Simulation summary

At the PBEsol level, MgCu2-type Al2Ca (remark: without LO-TO splitting) shows a highest zone-center phonon frequency of 360 cm-1.
According to PET-OMat-S (machine-learned potential), WTiSe5 (space group I4mm) (remark: without LO-TO splitting) has a highest zone-center phonon frequency of 295 cm-1.
At the PET-MAD-S 1.6 (machine-learned potential) level, wurtzite InAs (space group P63mc) (remark: without LO-TO splitting) shows a highest zone-center phonon frequency of 210 cm-1. Experiment gives InAs (P63mc) a highest zone-centre phonon of 217.2 cm⁻¹ (nanostructure, 78 K, Raman scattering).
According to PBEsol, Ti2ZrN3 (space group I4/mmm) (+2% (001) biaxial strain, out-of-plane dimension fixed) (remark: without LO-TO splitting) has a highest zone-center phonon frequency of 600 cm-1.
At the PBEsol level, SnZrBa2O6 (space group P4/mmm) (+3% (100) biaxial strain, out-of-plane dimension fixed) (remark: without LO-TO splitting) shows a highest zone-center phonon frequency of 606 cm-1.
At the PBE level, YSc2InN4 (space group I4/mmm) (remark: without LO-TO splitting) shows a highest zone-center phonon frequency of 525 cm-1.
At the PET-OMat-S (machine-learned potential) level, GaVCSn (space group P3m1) (remark: without LO-TO splitting) shows a highest zone-center phonon frequency of 750 cm-1.
At the PBE level, CrZrN2 (space group P-3m1) (remark: not the ground state; without LO-TO splitting) shows a highest zone-center phonon frequency of 551 cm-1.
At the PET-OMat-S (machine-learned potential) level, ordered Ta0.5Nb0.5N (space group P3m1) (remark: without LO-TO splitting) shows a highest zone-center phonon frequency of 664 cm-1.
At the PBEsol level, SiGe (space group Fm-3m) (remark: without LO-TO splitting) shows a highest zone-center phonon frequency of 209 cm-1. In experiments on Si0.5Ge0.5 (diamond-type random alloy, Fd-3m), the highest zone-centre phonon is 490 cm⁻¹ (film, 300 K, Raman scattering).
At the PBEsol level, KNbO3 (potassium niobate) (space group Pm-3m) (under biaxial strain of +1.5% in the (001) plane) (remark: without LO-TO splitting) shows a highest zone-center phonon frequency of 487 cm-1. Experimentally, unstrained KNbO3 (cubic, Pm-3m) has a highest zone-centre phonon of 826 cm⁻¹ (710 K, LO3 mode, IR reflectance).
According to PBE, ordered InSb0.5P0.5 (space group P-4m2) (remark: without LO-TO splitting) has a highest zone-center phonon frequency of 262 cm-1.
According to PBEsol, w-BN (space group P63mc) (+1.6% biaxial strain in the (10-10) plane, other dimensions held) (remark: without LO-TO splitting) has a highest zone-center phonon frequency of 1094 cm-1. Experimentally, unstrained BN (hexagonal, AA' stacking, P63/mmc) has a highest zone-centre phonon of 1367 cm⁻¹ (infrared spectroscopy).
At the MACE-MPA-0 (machine-learned potential) level, Be2Cd2S3Te (space group P3m1) (remark: without LO-TO splitting) shows a highest zone-center phonon frequency of 582 cm-1.
At the PET-MAD-S 1.6 (machine-learned potential) level, Heusler InCu2Lu (space group Fm-3m) (under an applied pressure of 10 GPa) (remark: without LO-TO splitting) shows a highest zone-center phonon frequency of 192 cm-1.
At the r2SCAN+D3(BJ) level, 2H-aluminum phosphide (under an applied pressure of 0.5 GPa) (remark: without LO-TO splitting) shows a highest zone-center phonon frequency of 448 cm-1.